Simulation summary

r2SCAN+U+rVV10 gives Pb5Ti5O14 [P1, #1] a formation energy from the elements of -2.4 eV atom⁻¹.
DFT (r2SCAN) predicts that Li2BaTe2 [I4/mmm, #139] has a magnetization M of 0.0 μB per atom.
r2SCAN+rVV10 gives interstitial Cl in AgSn2Sb3 [Cc] (remark: with the framework broken) a binding energy of an extra chlorine atom to the host lattice of 0.34 eV.
hybrid DFT (HSE06) predicts that Cs2TeO2F4 [I4/mmm, #139] has a calculated VBM–CBM gap of 5.3 eV.
the RPA on formation and cohesion (on r2SCAN's orbitals) predicts that Co2Ga2Ge [P-3m1] (remark: from ferromagnetic hcp Co) has an ACFDT-RPA formation energy of -0.22 eV atom⁻¹.
HSE06, as a correction to r2SCAN+rVV10 gives the (10-110) surface of Pb4GeTe5 [R-3m] (remark: the crystal distorts in a learned potential) an ionization energy (HSE06) of 4.58 eV and an EA (HSE06, most stable surface) of 3.61 eV.
DFT (r2SCAN) gives ordered CdSn0.5Si0.5N2 (0 1 0) [Pmn21, #31] (remark: on (010), with the saddle 0.65 eV below the gas) a r2SCAN activation energy for H2O dissociation from the gas phase of 0.00 eV.
DFT (r2SCAN) predicts that barium disilicide [P6/mmm, #191] has a formation energy from the elements of -0.4 eV atom⁻¹. In experiments on BaSi2 (Pnma), the formation enthalpy is -140 kJ/mol (powder, Knudsen effusion vapour pressures).